DFT results

ordered Cd$_{0.5}$Zn$_{0.5}$Te (P6$_{3}$mc, no. 186) by DFT (r2SCAN) (remark: doubtful: it includes the strain energy of another functional's geometry) => formation enthalpy -0.54 eV atom⁻¹
lanthanum digermanide (I4/mmm, no. 139) by DFT-PBE (remark: doubtful: it includes the strain energy of another functional's geometry) => formation enthalpy -0.44 eV atom⁻¹
zirconium orthogermanate (P2$_{1}$/c, no. 14) by DFT-PBE => formation enthalpy -2.44 eV atom⁻¹
rock salt indium mononitride (Fm$\bar{3}$m, no. 225) by DFT-PBEsol => formation enthalpy 0.17 eV atom⁻¹ [expt.: InN (P63mc): formation enthalpy = -4.1 kcal/mol (298.15 K)]
ordered K$_{0.5}$Li$_{0.5}$NbS$_{3}$ (R32, no. 155) by TPSS (remark: doubtful: it includes the strain energy of another functional's geometry) => formation enthalpy -0.87 eV atom⁻¹
copper antimony diselenide (R3m, no. 160) by DFT (LDA) => formation enthalpy 0.03 eV atom⁻¹ [expt.: CuSbSe2 (Pnma): formation enthalpy = -98.49 kJ/mol (powder, 298 K, EMF)]
Sc$_{2}$YGa$_{2}$N$_{5}$ (R3m, no. 160) by DFT-PBEsol => formation enthalpy -1.21 eV atom⁻¹
ordered Ti$_{0.5}$Zr$_{0.5}$SiO$_{4}$ (I$\bar{4}$m2, no. 119) by DFT-PBE => formation enthalpy -2.94 eV atom⁻¹